Computed values

* hexagonal lanthanum yttrium oxide (P-6m2), under biaxial strain of -1.6% in the (0001) plane: r2SCAN meta-GGA volume 20 Å³/atom
* orthorhombic CaCu4SbAs (Cmmm): DFT (PBEsol) volume 16 Å³/atom
* Li4CdN2 (C2/m), +1.2% biaxial strain in the (0001) plane: DFT (PBEsol) volume 11 Å³/atom
* rhombohedral Mg2Sc2Pt3 (R-3m), under biaxial strain of -1.5% in the (0001) plane: PET-OMAD-S (machine-learned potential) volume 18 Å³/atom
* orthorhombic Ru2NiCuAl6 (Amm2): r2SCAN meta-GGA volume 13 Å³/atom
* monoclinic ordered ZnTe0.25S0.25Se0.5 (Pm), Pm-ordered, unlike-pair fraction 46%: r2SCAN meta-GGA volume 23 Å³/atom
* orthorhombic Ba3SnBr2 (Immm): PET-OMat-S (machine-learned potential) volume 43 Å³/atom
* EuSe2 (P4/nmm): DFT (PBEsol) volume 23 Å³/atom
* rhombohedral Ti2PtNiSi2 (R3m), +2.4% [11-20] uniaxial strain: DFT (PBEsol) volume 15 Å³/atom
* tetragonal NiGa2 (P4/mmm): MACE-MPA-0 (machine-learned potential) volume 16 Å³/atom
* monoclinic CuTi2Te4 (C2/m): PET-OMat-S (machine-learned potential) volume 24 Å³/atom
* orthorhombic chromium ditelluride (Pnnm): DFT (PBEsol) (remark: not the ground state) volume 23 Å³/atom
* tetragonal ordered Pt2AuIn0.5Ga0.5 (P4/mmm): PET-MAD-S 1.6 (machine-learned potential) volume 16 Å³/atom
* hexagonal Y3PdNiCuIn3 (P-6): r2SCAN meta-GGA volume 21 Å³/atom
* coesite (silicon dioxide), -2.4% [001] uniaxial strain: HSE06 hybrid DFT volume 11 Å³/atom; vs lab value: unstrained SiO2 (C2/c): volume 11.39 Å³/atom (diffraction)
* triclinic ordered Al0.625Ga0.375P0.5As0.5 (P1), -1.5% [100] uniaxial strain: PET-OMat-S (machine-learned potential) volume 18 Å³/atom
* Ta2Mn (I4/mmm): HSEsol+SOC volume 15 Å³/atom
* monoclinic YMn3Al9 (C2/m): r2SCAN meta-GGA volume 15 Å³/atom
* Pt2SnGeSe2 (P21), -4.5% biaxial strain in the (001) plane: DFT (PBEsol) volume 18 Å³/atom
* monoclinic ZrPdSi3 (P2/m): DFT (PBEsol) volume 16 Å³/atom
* monoclinic ordered Pb2CdSe1.5Te1.5 (Cm), at 1.5 gigapascals: CHGNet 0.3.0 (machine-learned potential) volume 30 Å³/atom
* Sr3Ga3Ge2TaO14 (P321), +2% biaxial strain in the (0001) plane: HSE06 hybrid DFT volume 14 Å³/atom
* orthorhombic Ti3Pb (Cmcm): HSE06 hybrid DFT volume 18 Å³/atom
* monoclinic Ni3AuIn5Sn3 (Cm): DFT (PBEsol) volume 20 Å³/atom